Cd1 O2 Zn1, (11-20)-oriented slab, thickness ≈ 8 Å, indices referred to the ordered cell, Hg substituted for the outermost Cd by HSE06@PBE -> ionisation energy 7.32 eV
Lu1 S1(10-10) (P6_3/mmc, hexagonal), 15.7 Å slab by DFT (r2SCAN) -> specific surface energy 0.96 J/m2
TaNbAsP (Imm2), (100) surface, 10.1 Å film by DFT (PBE) -> specific surface energy 2.37 J/m2
Cd3Hg2SeTe4 (I-4m2), (100) surface, 4.6 Å film by PET-OMAD-S+D3(BJ) (machine-learned potential) -> specific surface energy 0.40 J/m2
reidite (ZrSiO4), (0 0 1)-oriented surface, 5.2 Å slab by DFT (PBEsol) -> calculated smallest direct gap 4.180 eV
Mg1 S2 Se1 Zn2 (I-4m2, tetragonal) by PET-OMat-S (machine-learned potential) -> bulk modulus 59 GPa
α-GeTe(11-20) (R3m, rhombohedral), 8.4 Å slab by PET-MAD-S 1.6 (machine-learned potential) -> specific surface energy 0.27 J/m2
body-centered tetragonal In(0 0 1), 6.9 Å slab by DFT (PBE) (remark: doubtful) -> mean density of states in a window of roughly ±0.2 eV centred on EF 0.551 states/eV per atom
ramsdellite MnO2 (Pnma, orthorhombic) by MACE-MPA-0 (machine-learned potential) (remark: not the ground state) -> average volume per atom 10.7 Å^3/atom; vs experiment: volume 9.87 Å³/atom (diffraction)
Al2 Cd1 Ga2 Mg1 O8 (Imm2, orthorhombic), neutral magnesium antisite on the aluminum site (Mg_Al), 28-atom supercell by DFT (r2SCAN) -> average nearest-neighbor outward relaxation at the defect site 0.122 Å, displacement d_max of the most displaced host atom 0.173 Å
Mo1 S4 W1 (P-6m2, hexagonal), (0001) biaxial strain, ε∥ = +3% by hybrid DFT (HSE06) -> calculated largest Eg near the Fermi energy 0.921 eV, calculated E_LUMO − E_HOMO 0.921 eV; vs experiment: unstrained Mo1 S4 W1 (alloy, P63/mmc): band gap 1.4 eV (photoluminescence at ambient conditions)
C3 Nb4 Ta2(1 0 0) (C2/m, monoclinic), 8.1 Å slab by DFT (r2SCAN) -> work function Φ 3.65 eV
HfP (Fm-3m), (001) surface, 15.7 Å film by DFT (PBEsol) (remark: doubtful: it includes the strain energy of another functional's geometry) -> specific surface energy 0.94 J/m2
B3NP2 (Imm2) by HSE06@PBE -> calculated smallest direct gap 2.003 eV
N1 Ta1 (P-62m, hexagonal), carbon replacing nitrogen (C_N), on 1 of 18 sublattice sites by DFT (PBE) -> mean density of states in a window of roughly ±0.4 eV centred on EF 0.088 states/eV per atom
Al2 Ni1 Rh1(1 1 0) (P4/mmm, tetragonal), 8.3 Å slab by DFT (r2SCAN) -> work function Φ 4.83 eV
C4 Ru1 Sc3(1 0 0) (Immm, orthorhombic), 8.2 Å slab by DFT (LDA) -> work function Φ 3.19 eV
MoGaSi (P3212), (0001) surface, 13.2 Å film by DFT (PBE) -> specific surface energy 1.96 J/m2
alpha-cristobalite SiO2 by hybrid DFT (HSE06) -> calculated band gap 7.25 eV; vs experiment: SiO2 (amorphous, fused silica): band gap 9.0 eV (298 K)
F4 Ga1 K1 (I-4m2, tetragonal) by DFT (PBEsol) -> electron band mass 0.68 m₀
Nb2 O8 V1 W1 (Cmm2, orthorhombic) by DFT (r2SCAN) (remark: not the ground state) -> mean density of states in a window of roughly ±0.4 eV centred on EF 0.244 states/eV per atom, spin polarisation in the vicinity of the Fermi level 28.67 %, largest local magnetic moment (spin contribution) 1.582 Bohr magnetons
hcp Co(10-10) (P6_3/mmc, hexagonal), 8.6 Å slab by DFT (PBEsol) -> mean density of states in a window of roughly ±0.2 eV centred on EF 0.998 states/eV per atom, spin polarisation in the vicinity of the Fermi level -69.77 %, largest local magnetic moment (spin contribution) 1.784 Bohr magnetons
Mo1 N2 Nb1(11-20) (P6_3/mmc, hexagonal), 7.3 Å slab by DFT (PBE) -> specific surface energy 2.55 J/m2
In8 S3 Se3 Te2 (P3m1, trigonal) by r2SCAN+rVV10 (remark: doubtful: it includes the strain energy of another functional's geometry) -> heat of formation -0.60 eV atom⁻¹
S4 Sn1 Ta1 (P2/m, monoclinic), nanosheet, 1-layer-thick film by r2SCAN+D3(BJ) -> mean density of states in a window of roughly ±0.2 eV centred on EF 0.419 states/eV per atom
Ba2SeS (P4/mmm) by DFT (PBE) -> calculated band gap 2.10 eV
C2 Si1 Ti1(11-20) (P3m1, trigonal), 8.1 Å slab by hybrid DFT (HSE06) -> conduction band minimum below the vacuum level 2.95 eV
Ni(0 0 1) (Fm-3m, cubic), 7.0 Å slab by PET-OMat-S (machine-learned potential) -> specific surface energy 2.45 J/m2; vs experiment: Ni (Fm-3m): mean surface energy 2.28 J/m² (solid-vapor surface)
La1 Lu1 O3(0 0 1) (Pnma, orthorhombic), 8.7 Å slab by DFT (PBE) -> ionisation energy 5.20 eV
Hg1 S2 Zn1 (P3m1, trigonal) by DFT (PBEsol) -> elastic modulus C13 47.91 GPa, elastic modulus C33 128.0 GPa, elastic modulus C44 19.83 GPa
K8 S1 Se3 (Pm-3m, cubic) by DFT (PBE) -> calculated band gap 2.12 eV
Al1 B2 N3 (Cm, monoclinic), neutral aluminum antisite on the boron site (Al_B), supercell size: 36 atoms, reference: pure elements by DFT (LDA) (remark: doubtful: it includes the strain energy of another functional's geometry) -> formation enthalpy 1.00 eV